Calculated properties

We ran HSE06@PBE on MgZn3O4 [Pm-3m] and found that its calculated largest gap near EF is 3.057 eV and its calculated gap between the highest occupied and lowest unoccupied levels is 3.057 eV. In the lab, Mg0.25Zn0.75O (alloy, wurtzite, P63mc) shows a band gap of 3.8 eV (film, 300 K, optical absorption).
We ran DFT-PBE on Ge2 Ni1 Pd1(100) surface [Pmn2_1, #31] (5.3 Å film) and found that its DOS near EF (about ±0.2 eV) is 0.447 states/eV per atom.
We ran PBE+U on O4 Si1 Ti1 [C2, #5] and found that its cell volume per atom is 17.3 Å³ per atom.
We ran HSE06@PBE on a (110) slab of hafnon (HfSiO4) (7.0 Å film) and found that its calculated energy band gap is 6.08 eV. Experiment gives bulk HfSiO4 (amorphous) a band gap of 6.0 eV.
When a neutral magnesium antisite on the aluminum site in Al4 Cd1 Mg1 O8 [F-43m, #216] (28-atom cell) is calculated with DFT (r2SCAN), the total spin moment per cell is 0.999 Bohr magnetons and the highest spin moment of any atom is 0.157 Bohr magnetons.
We ran DFT-PBEsol on ε-FeSi-type NiSi and found that its DOS near EF (about ±0.2 eV) is 0.342 states/eV per atom.
When trigonal K2GeF6(10-10) surface (14.6 Å film) is calculated with DFT-PBEsol, the calculated minimum direct band gap is 6.008 eV.
When La1 Mn1 Si1 [P4/nmm, #129] is calculated with DFT (r2SCAN), the magnetic moment is 0.62 μB per atom. Experiment gives it a saturation moment per atom of 0.08 μB (PbFCl type).
We ran DFT-PBEsol on Cd1 Hg1 Te2(110) surface [Pmc2_1, #26] (4.0 Å film) and found that its surface energy γ is 0.18 J/m^2.
We ran rev-vdW-DF2 on Ga1 In1 Se1 Te1 [Cm, #8] and found that its mean layer spacing is 4.670 Å.
When Ag4AlIn3Te8 [C2] is calculated with DFT (r2SCAN), the cell volume per atom is 33.2 Å³ per atom.
When Co2 Sn1 Zn1(110) surface [P4/mmm, #123] (4.3 Å film) is calculated with RPBE, the DOS near EF (about ±0.2 eV) is 1.255 states/eV per atom, the spin polarization ratio near the Fermi energy is -64.22 % and the highest spin moment of any atom is 1.363 Bohr magnetons.
When In1 K1 S2 [I-42d, #122] is calculated with PET-OMAD-S (machine-learned potential), the formation energy from the elements is -0.93 eV per atom.
When O5 Ta2(110) surface [Cmmm, #65] (14.9 Å film) is calculated with DFT-PBEsol (remark: doubtful: it includes the strain energy of another functional's geometry), the surface energy γ is 0.76 J/m^2.
We ran DFT-PBEsol on a (001)-oriented film of Al (about 10 Å thick) and found that its DOS near EF (about ±0.2 eV) is 0.477 states/eV per atom.
When an oxygen atom occupying a nitrogen lattice site in Mo1 N1 [P6_3/mmc, #194] (25% O) is calculated with DFT-PBE, the DOS near EF (about ±0.4 eV) is 0.593 states/eV per atom.